First-principles data

Task: estimate the hybrid DFT (HSE06) result for a sheet of GeSb2Se4 (R3m) (1 layer) (remark: doubtful).
Answer: ionization potential (IP) 4.99 eV

Task: estimate the HSE06@PBE result for a 2D sheet of beta-GaSe (4L).
Answer: calculated bandgap 1.83 eV
Experiment gives GaSe (P63/mmc) a band gap of 2.3 eV (film, 3 layers, 77 K, scanning tunnelling spectroscopy).